First-principles data

Within DD-RSH-CAM, tetragonal Cu2SrO2 (space group I4_1/amd) is found to have a calculated minimum direct energy gap of 4.133 eV. In experiments on it, the optical gap is 3.34 eV (at an unstated temperature, by spectroscopic ellipsometry, on a polycrystal).
tetragonal diplatinum silicide was studied in PBEsol, where its θD from the mean sound velocity equals 289.3 K.
1T-PtSe2 (space group P-3m1) (+1.12% shear strain between [1-100] and [11-20]) was studied in r²SCAN-L, where its calculated VBM–CBM gap equals 0.00 eV. As measured, PtSe2 (1T, P-3m1) has a band gap of 0.62 eV (film, bilayer, scanning tunneling spectroscopy).
orthorhombic Al5AuMoTi (space group Pmm2) was studied in PBEsol, where its ΔHf equals -0.37 eV/atom.
Ba2CaN2 (space group I4/mmm) was studied in PET-OMAD-S (machine-learned potential), where its lowest zone-center optical phonon frequency (negative if imaginary) equals -104.8 1/cm.
Within MACE-MPA-0 (machine-learned potential), AgAlSe2 (space group Pna21) is found to have an average volume per atom of 25.5 Å^3/atom. As measured, AgAlSe2 (I-42d) has a volume of 23.83 Å³/atom (diffraction).
Within PBEsol+D3(BJ), cubic In2Ca6O (space group Fm-3m) (-1% biaxial strain parallel to (110)) is found to have a calculated VBM–CBM gap of 0.00 eV.
C16H28CuN2O2 (space group C2/c) was studied in HSE06+D3, where its shortest center-to-vertex distance in the C coordination polyhedron equals 1.080 Å and its distance from C to its farthest first-shell neighbor equals 1.504 Å.